formula  space group  system  functional  bulk elastic modulus [GPa]  expt.
rutile SnO2  P42/mnm, tetragonal  -  DFT-PBE  173  bulk modulus = 218 GPa (rutile, K' assumed 7)
TiN  Fm-3m  on the lattice of ScN  PBE+rVV10L  118  unstrained TiN (Fm-3m): bulk modulus = 277 GPa
KMnAs  P4/nmm  -  DFT (r2SCAN)  30  -
B3 AlSb  -  -  r²SCAN+D3(BJ)  58  bulk modulus = 58.2 GPa
SnPbSi6  R3m, rhombohedral  -  GFN1-xTB (tight binding)  46  -
CdZn3Se2Te2  Pm  -  PET-OMAD-S (machine-learned potential)  52  -
1T-PtSe2  P-3m1  -  DFT (LDA)  78  -
NaCuF2  P4/mmm, tetragonal  -  SevenNet-l3i5 (machine-learned potential)  63  -
Te  P3121, trigonal  -  DFT (r2SCAN)  17  bulk modulus = 23.02 GPa (hexagonal)
CuCo2Ni  P4/mmm, tetragonal  -  MACE-MPA-0 (machine-learned potential)  189  -
AlB2As3  P3m1, trigonal  -  SevenNet-l3i5 (machine-learned potential)  70  -
LiNbO3-type MgTiO3  R3c, rhombohedral  -  MACE-MPA-0 (machine-learned potential)  155  MgTiO3 (R-3): bulk modulus = 161 GPa (single crystal, high-pressure single-crystal X-ray diffraction)